With DFT (r2SCAN), we obtain for K3Na2Sr3Nb4Mo4O24 in P-43m an atomic volume of 12.5 Å3/atom.

With r2SCAN+rVV10, we obtain for ZnAuTi2Sb3 in P4_2/mmc, #131 an atomic volume of 20.6 Å3/atom.

With r2SCAN+rVV10, we obtain for Ga2Ni3Sb4 in P4/mmm, #123 an atomic volume of 19.1 Å3/atom.

With r2SCAN+rVV10, we obtain for Sn2NbTe6 in P1 an atomic volume of 30.2 Å3/atom.

Calculations on Bi2SnTe6 in P2/c (no spin) with r2SCAN+rVV10 yield an atomic volume of 35.0 Å3/atom.

With hybrid DFT (HSE06), we obtain for TcBa2O4 in I4/mmm, #139 an atomic volume of 15.4 Å3/atom.

With r2SCAN+U, we obtain for Ti3Pd5Mg3O19 in P-1, #2 an atomic volume of 11.1 Å3/atom.

Calculations on VScCoS4 in P3, #143 with r2SCAN+rVV10 yield an atomic volume of 19.0 Å3/atom.

With r2SCAN+rVV10, we obtain for Sc3BiTe6 in Pm, #6 an atomic volume of 31.9 Å3/atom.

Calculations on Re3Ti5Sr8O24 in P-1, #2 with r2SCAN+U yield an atomic volume of 12.2 Å3/atom.

With r2SCAN+rVV10, we obtain for BiInWSe5 in Pca21 an atomic volume of 25.6 Å3/atom.

Calculations on V3Se5 in C2/c, #15 with r2SCAN+rVV10 yield an atomic volume of 20.1 Å3/atom.

Calculations on CuTi2SbO6 in P-1 with r2SCAN+rVV10 yield an atomic volume of 11.4 Å3/atom.

Calculations on Ga7Fe21O40 in C2, #5 with r2SCAN+U yield an atomic volume of 10.8 Å3/atom.

Calculations on Ta2Sc2N in P4/nmm, #129 with DFT (r2SCAN) yield an atomic volume of 16.7 Å3/atom.

With DFT (r2SCAN), we obtain for AlSc2N3 in Pmn2_1, #31 an atomic volume of 11.1 Å3/atom.

Calculations on Sc16RhGa6Al9 in Fm-3m with DFT (r2SCAN) yield an atomic volume of 18.8 Å3/atom.

With DFT (r2SCAN), we obtain for Hf2ZnO5 in P6_3/mmc, #194 an atomic volume of 13.4 Å3/atom.

Calculations on SnCd3P2S2 in P4/mmm, #123 with r2SCAN+rVV10 yield an atomic volume of 20.4 Å3/atom.

Experiment gives Ba3P2O8 (R-3m) a volume of 14.64 Å³/atom (diffraction). Calculations on mazorite (Ba3P2O8) with r2SCAN+rVV10 yield an atomic volume of 14.5 Å3/atom.

Calculations on NiW2Ti in Pmma, #51 with DFT (r2SCAN) yield an atomic volume of 14.6 Å3/atom.

With r2SCANh, we obtain for Cu4Bi8Cs10S19 in R3m, #160 an atomic volume of 31.6 Å3/atom.

With r2SCAN+U, we obtain for VCaSiO4F in C2/c, #15 an atomic volume of 11.7 Å3/atom.

Calculations on Heusler ZnNi2Ge with DFT (r2SCAN) yield an atomic volume of 11.8 Å3/atom.